First-principles data

r²SCAN+rVV10 run on AuFeBa2N [P4/mmm] finished: computed band gap = 0.00 eV
sX-LDA run on Ga2AgZr [P4/mmm] finished: computed band gap = 0.00 eV
DFT-PBEsol run on Al2Pt2La [P4/mmm], keeping the LaPt2Zn2 lattice finished: lowest optical phonon at the zone centre (negative if imaginary) = 92.03 cm⁻¹, resistivity from phonons at 300 K (in the basal plane) = 16.50 μΩ cm, resistivity from phonons at 300 K (along c) = 49.53 μΩ cm, electron-phonon coupling constant λ = 0.635, electrons' mean free path at 300 K = 4.999 nm
HSE03+SOC run on InY2Ge [Amm2], keeping the La2InGe lattice finished: computed band gap = 0.00 eV
TASK run on ZnLi2GeS4 [I-42m] finished: computed smallest direct gap = 3.237 eV; vs experiment: ZnLi2GeS4 (β, monoclinic, Pc): band gap = 3.49 eV
DFT-PBEsol run on Mg6RhAg [I4/mmm] finished: energy of formation = -0.19 eV/atom
vdW-DF-cx run on MoGeP [P4/nmm] finished: density of states within about 0.2 eV of the Fermi level = 0.782 states/eV per atom
HSE06+BSE run on ScBa2SbO6 [Fm-3m], +1.5% (001) biaxial strain finished: refractive index at 589 nm with excitons = 2.155
DFT-r2SCAN run on ScTe [P-6m2] finished: density = 5.600 g/cm³, mean distance to the nearest neighbour = 2.968 Å, lattice constant a = 3.930 Å, lattice constant c = 3.825 Å, mean distance from the Te site to its 6 nearest neighbours = 2.968 Å; vs experiment: ScTe (hexagonal, P63/mmc): density = 5.65 g/cm³ (298 K)
r²SCAN+D3(BJ) run on Sn4Se5S [P2/m] finished: density of states within about 0.4 eV of the Fermi level = 0.363 states/eV per atom, highest zone-centre vibration of the computed cell = 219.4 cm⁻¹, energy of mixing from Sn2Se3 and Sn2S3 in the R-3m structure = 0.215 meV/atom
DFT-HSE06 run on Zn3MgS2Te2 [C2], uniaxial [100] strain of -0.8% finished: volume = 24.9 Å³/atom
DFT-r2SCAN run on pyrite-type silicon(IV) oxide [Pa-3], pressurized to 6 GPa finished: computed smallest direct gap = 5.655 eV; vs experiment: SiO2 (P42/mnm) at ambient pressure: optical gap = 8.75 eV (single crystal, 290 K, optical absorption threshold)
DFT-r2SCAN run on PtRu2 [I4/mmm] finished: lattice constant a = 2.702 Å, lattice constant c = 11.60 Å, density = 15.58 g/cm³, mean distance to the nearest neighbour = 2.623 Å
DFT-r2SCAN run on CsBrF2 [R-3m] finished: volume = 31.0 Å³/atom
DFT-r2SCAN run on copper dialuminide (CuAl2) [P2_1/m] finished: density = 4.585 g/cm³, mean distance to the nearest neighbour = 2.583 Å, lattice constant a = 4.587 Å, lattice constant b = 2.815 Å, lattice constant c = 6.593 Å, β of the conventional cell = 90.93 °; vs experiment: CuAl2 (I4/mcm): density = 4.35 g/cm³
DFT-PBEsol run on CoFe4Cr [F-43m] (remark: doubtful) finished: computed band gap = 0.00 eV
HSE06+D3(BJ) run on LuSbI6 [C2], (001) plane strained biaxially by +2%, remaining dimensions unchanged finished: computed band gap = 3.02 eV
OFR2 run on AlVO4 [F-43m] (remark: doubtful) finished: hole mass (harmonic mean over directions) = 1.832 m_e
DFT-PBEsol run on MgRbSbCl6 [P312] finished: elastic constant C33 = 14.77 GPa, elastic constant C44 = 6.50 GPa, Poisson's ratio (Hill average) = 0.334, longitudinal speed of sound in a polycrystal = 2.983 km/s, transverse speed of sound in a polycrystal = 1.490 km/s, elastic Debye temperature = 158.0 K
DSH run on 2H-BaNiO3 [P63/mmc] finished: computed band gap = 4.33 eV
DFT-r2SCAN run on AgGaSTe [I212121] finished: energy of formation = -0.45 eV/atom
rMS-RPBEl run on BaSrPt2Ga2Sn4 [Amm2] (remark: doubtful: it includes the strain energy of another functional's geometry) finished: energy of formation = -0.71 eV/atom
DFT-PBEsol run on LaAgO3 [Ama2], on the lattice of LaCuO3 finished: lowest optical phonon at the zone centre (negative if imaginary) = 102.9 cm⁻¹
r²SCAN+rVV10 run on TiHfPtSe6 [P312] finished: density = 7.024 g/cm³, mean distance to the nearest neighbour = 2.558 Å, lattice constant a = 6.241 Å, lattice constant c = 6.275 Å, mean distance from the Hf site to its 6 nearest neighbours = 2.654 Å